Formula; Symmetry; Case; lab value; Functional; Result
F1 N1 Ta1; C2/m, monoclinic; -; -; r²SCAN; "density 8.44 g/cm³; energy above competing phases 273 meV/atom; cohesive energy 6.45 eV/atom; states at Fermi level 0.28 per eV per atom"
Li2SrSiS4; I-42m; -; -; GGA-PBE; energy of formation -1.4 eV per atom
B1 F3 O3 Sc2; R32, rhombohedral; -; -; HSE; calculated band gap 7.0 eV
ScCo2Si2; P4/nmm; -; -; r²SCAN; net moment 0.0 μB per atom
Co1 Ni4 Y1; Pmc21, orthorhombic; -; -; r²SCAN; "largest atomic moment 1.77 μB; magnetisation 0.45 T; size of the spin polarisation at Fermi level 57 %; lead of parallel spins over the best other order 30 meV per magnetic atom"
K1 Nb1 O6 Pb1 Tc1; P4/nmm, tetragonal; -; -; r²SCAN+rVV10; net moment 0.0 μB per atom
Ge1 Ir1 Ti6; F4132, cubic; -; -; r²SCAN; net moment 0.0 μB per atom
Hf3 Ti1; R3m, rhombohedral; -; -; r²SCAN; volume 21 Å³ per atom
Ag1 Cs1 K1 Sb1; Pbcm, orthorhombic; -; -; r²SCAN+rVV10; energy of formation -0.5 eV per atom
NaCu3S2; P-42m; -; -; GGA-PBEsol; net moment 0.0 μB per atom
C5H2NCl5; Cm; no spin; -; r²SCAN+D4; density 1.74 g/cm³
Gd1 H3 Rh2; R-3m, rhombohedral; -; -; r²SCAN; net moment 1.2 μB per atom
Ag1 Mn3 Rb1 Se4; P2, monoclinic; -; -; r²SCAN+rVV10; net moment 0.6 μB per atom
Cu1 K4 O4; I-42m, tetragonal; -; -; r²SCAN; calculated band gap 1.2 eV
MgZn2-type KAu2; -; -; -; r²SCAN; calculated band gap 0.0 eV
F4 Rb1 V1; P4/mmm, tetragonal; -; -; r²SCAN+U; net moment 0.0 μB per atom
Co3 Na3 Ni11 O28; P1, triclinic; non-spin-polarized; -; r²SCAN+rVV10; bulk modulus 68 GPa
Pt1 Rh1 Te2; R3m, rhombohedral; -; -; r²SCAN+rVV10; calculated band gap 0.0 eV
H30Si14C6O25; P321, trigonal; -; -; r²SCAN+rVV10; net moment 0.0 μB per atom
KCo2O4; P21/m; -; -; r²SCAN; "largest atomic moment 0.41 μB; magnetisation 0.14 T; size of the spin polarisation at Fermi level 100 %; lead of parallel spins over the best other order 7 meV per magnetic atom"
As1 Be1 Li1; P4/nmm, tetragonal; -; -; GGA-PBE; net moment 0.0 μB per atom
K2CuFeF6; I4/mmm; -; -; r²SCAN; "density 3.79 g/cm³; energy above competing phases 47 meV/atom; cohesive energy 4.12 eV/atom; states at Fermi level 0.89 per eV per atom"
Hf3 K2 O9 Zr1; C2/m, monoclinic; -; -; r²SCAN; volume 16 Å³ per atom
Al2 Co1 Ni1 S4; I-4, tetragonal; -; -; r²SCAN; volume 18 Å³ per atom
trilithium niobate; P63/mmc, hexagonal; -; -; r²SCAN; "density 3.55 g/cm³; cohesive energy 5.43 eV/atom"
KGaSiO4; P63; -; -; GGA-PBE; calculated band gap 3.9 eV
O4 V1 Yb2; P42/ncm, tetragonal; -; -; a learned potential, harmonic, on a structure that the potential relaxed and DFT didn't; "lowest optical phonon at Γ (negative if imaginary) by a learned potential 44 cm⁻¹; highest phonon at Γ without the LO shift by a learned potential 715 cm⁻¹; lowest phonon among the waves that double the cell (negative if imaginary) by a learned potential 29 cm⁻¹; most imaginary phonon (negative, or 0 if there is none) by a learned potential 0 cm⁻¹; top of the phonon spectrum by a learned potential 716 cm⁻¹; mean phonon frequency by a learned potential 300 cm⁻¹"
Cs1 O4 Ta1 Tl2; Imm2, orthorhombic; -; -; HSE; volume 25 Å³ per atom
titanium(IV) oxide-II; Pbcn, orthorhombic; -; TiO2 (P42/mnm): volume 10.39 Å³/atom (diffraction); r²SCAN+U; volume 10 Å³ per atom
caesium beryllium phosphate; P-3m1, trigonal; -; -; r²SCAN; net moment 0.0 μB per atom
Ni2 Sb1 Zn1; Fm-3m, cubic; -; -; r²SCAN; net moment 0.0 μB per atom
Au2 Mo1 Nb2; I4/mmm, tetragonal; -; -; r²SCAN; "density 13.09 g/cm³; energy above competing phases -37 meV/atom; cohesive energy 5.25 eV/atom; states at Fermi level 0.53 per eV per atom"